[r2SCAN meta-GGA] hexagonal K2Ag (P6/mmm): volume per atom = 38 Å3/atom
[r2SCAN meta-GGA] orthorhombic TiNbN3 (Cmcm): volume per atom = 10 Å3/atom
[r2SCAN+rVV10] monoclinic NaBe2F5 (C2): volume per atom = 12 Å3/atom
[DFT (PBE)] AuGaBi (Cmce): volume per atom = 24 Å3/atom
[r2SCAN+U] Cs3CoFe3O8 (P1): volume per atom = 19 Å3/atom
[HSE06 hybrid DFT] orthorhombic BaAgSeF (Cmme): volume per atom = 24 Å3/atom
[r2SCAN+rVV10] tetragonal U2POTe2 (I4/mmm): volume per atom = 22 Å3/atom
[HSEsol] rock salt strontium polonide: volume per atom = 39 Å3/atom [lab value: volume = 39.23 Å³/atom (diffraction)]